CaCuO2 in P4/mmm by PBE -> mean atomic volume 12.1 Å3/atom
LaNi2Zn in P63/mmc, #194, biaxially strained by -1.2% in the (0001) plane by PBEsol -> strain along the (0001) plane normal 1.205 %
keatite (SiO2) in P43212 by PBEsol -> ΔH_f -2.88 eV atom⁻¹ [experiment: SiO2 (alpha, P3121): formation enthalpy = -910.94 kJ/mol (298 K)]
InB2As3 in Cmc21, #36, at p = 16 GPa by PBE -> N(E) within ~0.4 eV of E_F 0.209 states/eV per atom
ilmenite-type NiMnO3 by LDA -> mean atomic volume 8.7 Å3/atom
Mo2SSe3, free-standing 2D crystal, uniaxial strain of +1.5% parallel to the shortest primitive vector by PBEsol (remark: doubtful) -> electron affinity χ 3.82 eV
Mn6RuPdN2 in P4/mmm, #123, biaxially strained by +1.5% in the (001) plane by PBEsol (remark: doubtful) -> N(E) within ~0.2 eV of E_F 0.806 states/eV per atom, spin polarization P close to the Fermi level 12.66 %, largest single-site spin moment (m_max) 3.251 Bohr magnetons
Ti4ZnPbC2 in P-6m2, #187, -1% [11-20] uniaxial strain by PBE -> ⟨ε_⊥⟩ 0.213 %
LuNi2B2Si in I4/mmm, #139 by PBEsol -> ρ_0λ along c 12.10 10⁻¹⁶ Ω m²
beta-Fe2PO5 by PBEsol -> N(E) within ~0.4 eV of E_F 0.526 states/eV per atom, largest single-site spin moment (m_max) 3.545 Bohr magnetons [experiment: Fe2PO5 (Pnma): ordered moment = 4.22 μB (for Fe, the larger of two iron sites, at 12.1 K)]
Fe2PtNi9 in P4/mmm, #123, under biaxial strain of +3% in the (001) plane, other dimensions fixed by vdW-DF-C09 -> N(E) within ~0.4 eV of E_F 1.105 states/eV per atom, spin polarization P close to the Fermi level -53.44 %, largest single-site spin moment (m_max) 2.808 Bohr magnetons
cubic Na3SbSe4 in I-43m, #217, biaxially strained by +2% in the (001) plane by MACE-MPA-0 (machine-learned potential) -> lowest zone-centre optic mode frequency (negative when imaginary) 40.17 1/cm